Q: What does DFT (LDA) give for tetragonal BiMgCs (space group P4/nmm)?
A: The calculated E$_{gap}$ is 0.58 eV.

Experimentally, unstrained Cs2TeI6 (Fm-3m) has an optical gap of 1.5 eV (powder, 300 K, UV-visible absorption onset).
Task: estimate the PBE0@PBE result for Cs2TeI6 (space group Fm-3m) (+2.4% shear strain between [110] and [001]).
Answer: calculated E$_{gap}$ 2.41 eV

Experimentally, YN (Fm-3m) has a band gap of 1.5 eV.
Task: estimate the WC result for B1 YN (remark: doubtful: the gap is so narrow that the bands may be crossed or inverted).
Answer: calculated E$_{gap}$ 0.14 eV

Task: estimate the DFT (LDA) result for Hg5Al3 (space group C2).
Answer: calculated E$_{gap}$ 0.00 eV

Q: What does optB88-vdW give for hexagonal SnWS$_4$ (space group P-6m2) (1.5 GPa)?
A: The calculated E$_{gap}$ is 0.00 eV.

Q: What does HSE06@PBE give for rhombohedral KCsClI (space group R3m) (sheared by +2.25% between the [1-100] and [0001] axes)?
A: The calculated E$_{gap}$ is 4.70 eV.

Q: What does DFT (LDA) give for trigonal GaIn$_3$Se$_3$S (space group P3m1) ((0001) biaxial strain, ε = -0.5%)?
A: The calculated E$_{gap}$ is 0.27 eV.

Q: What does DFT-PBE give for orthorhombic NbAlO$_4$ (space group Cmmm)?
A: The calculated E$_{gap}$ is 1.50 eV.